Simulation summary

compound; symmetry; case; functional; cell volume per atom [Å^3/atom]; observed
IrPd; P4/mmm; -; PBEsol; 14; -
aluminum antimonide; -; biaxially strained by +3% in the (110) plane; PBE; 32; unstrained AlSb (F-43m): volume = 28.86 Å³/atom (diffraction)
cadmium mercury sulfide CdHgS2; P-4m2, #115; -; PBEsol; 25; -
layered α-lithium aluminum oxide; -; at p = 3 GPa; PBE+D4; 8; LiAlO2 (P41212) at ambient pressure: volume = 10.52 Å³/atom (diffraction)
In-Au-Ag-Sn compound InAuAgSn; P3m1, #156; -; PBEsol; 22; -
K2HBr; P4/mmm; -; PET-OMAD-S (machine-learned potential); 31; -
Ga2AlBN4; P-42m, #111; -; PET-OMat-S+D3(BJ) (machine-learned potential); 10; -
bcc silver; -; -; r2SCAN; 17; Ag (Fm-3m): volume = 17.06 Å³/atom (diffraction)
CaIrSi3; I4mm; -; PET-OMAD-S (machine-learned potential); 17; -
gallium scandium nitride GaScN2; R3m, #160; -; PBEsol; 13; -
beryllium zinc sulfide BeZnS2; R3m, #160; under uniaxial strain of +1% in the [0001] direction; PET-MAD-S 1.6 (machine-learned potential); 17; -
rock-salt barium telluride; -; -; rev-vdW-DF2; 44; volume = 42.62 Å³/atom (diffraction)
zinc-blende InP; F-43m; -; PBEsol; 25; volume = 25.03 Å³/atom (diffraction)
6H-SiC; P63mc; started as P63mc; GFN1-xTB (tight binding); 11; volume = 10.36 Å³/atom (6-layer polytype, diffraction)
2H-CuInO2; P63/mmc; -; PBE+D2; 14; CuInO2 (R-3m): volume = 13.60 Å³/atom (diffraction)
zirconium niobium carbide Zr3NbC4; Pm-3m, #221; -; PBEsol; 12; -